- MgSe<sub>2</sub>Zn (P3m1), (11-20) surface, film 8.2 angstroms in thickness: GGA-PBE ionization energy 6.02 eV
- chalcostibite copper antimony disulfide, (0 1 0) surface, film 5.7 angstroms in thickness: GGA-PBE ionization energy 4.96 eV; vs measured: CuSbS2 (Pnma): ionisation energy = 4.98 eV (XPS)
- AlBNP (P3m1), (11-20) surface, film 11.1 angstroms in thickness: GGA-PBEsol ionization energy 4.98 eV
- herzenbergite (tin monosulfide), 2D form, 2 monolayers: LDA ionization energy 4.93 eV; vs measured: SnS (Pnma): ionisation energy = 4.71 eV (single crystal, 300 K, XPS)
- wurtzite indium arsenide (P6<sub>3</sub>mc), (10-10) surface, film 7.5 angstroms in thickness: LDA ionization energy 5.16 eV; vs measured: InAs (F-43m): ionisation energy = 5.31 eV (photothreshold)
- Cd<sub>4</sub>MgSTe<sub>4</sub> (Cm), (0 1 0) surface, film 9.1 angstroms in thickness: r²SCAN ionization energy 5.79 eV
- MoSeTe (P-3m1), sheet, 4 layers: HSE06@PBE ionization energy 5.05 eV
- Al<sub>3</sub>AsP<sub>2</sub> (P3m1), (11-20) surface, film 7.9 angstroms in thickness: GGA-PBE ionization energy 5.60 eV
- bismuth oxyselenide (I4/mmm), (1 0 1) surface, film 3.7 angstroms in thickness: GGA-PBEsol ionization energy 5.12 eV; vs measured: Bi2O2Se (I4/mmm): ionisation energy = 5.1 eV (n-type, valence band level)
- 3R-molybdenum disulphide, 2D form, 1 ML: LAK ionization energy 6.18 eV; vs measured: MoS2 (2H monolayer, P63/mmc): ionisation energy = 6.02 eV (monolayer, UPS)
- M'-YTaO4 (P2/c), (010) surface, 5.4 Å film: HSE06@PBE ionization energy 8.90 eV
- CdI<sub>4</sub>Mg, 2D form: GGA-PBEsol ionization energy 6.28 eV
- STeW (P-3m1), 2D form, 3 monolayers: rev-vdW-DF2 (remark: doubtful) ionization energy 3.87 eV
- anatase-type ZrO2 (I41/amd), (110) surface, 5.7 Å film: GGA-PBE ionization energy 6.78 eV
- CGe<sub>5</sub>Si<sub>2</sub> (P3m1), (11-20) surface, film 7.5 angstroms in thickness: GGA-PBEsol ionization energy 4.85 eV
- HSi (P-3m1), 2D form, 2 monolayers: rev-vdW-DF2 ionization energy 5.32 eV
- Cd2SnO4, (010) film, about 10 Å thick: HSE ionization energy 6.91 eV
- titanium orthosilicate (P2<sub>1</sub>), (0 0 1) surface, film 4.8 angstroms in thickness: GGA-PBEsol ionization energy 6.28 eV
- In<sub>6</sub>SSe<sub>5</sub> (Cm), 2D form, 2 monolayers: LAK (remark: doubtful) ionization energy 5.98 eV
- rock-salt ScN (Fm-3m), (001) surface, 15.8 Å film: HSE03 ionization energy 4.01 eV
- zinc blende gallium phosphide, (1 1 0) surface, film 7.8 angstroms in thickness: GGA-PBE ionization energy 5.38 eV; vs measured: ionisation energy = 6.01 eV ((110) face)
- SnGe2Sb6Te12, sheet: HSE06@PBE ionization energy 5.09 eV
- GaInSeTe (R3m), 2D form, 2 monolayers: HSE06@PBE (remark: doubtful) ionization energy 5.18 eV
- corundum-type indium(III) oxide (R-3c), (0001) surface, film 7.3 angstroms in thickness: GGA-PBE ionization energy 6.59 eV; vs measured: In2O3 (Ia-3): ionisation energy = 8.15 eV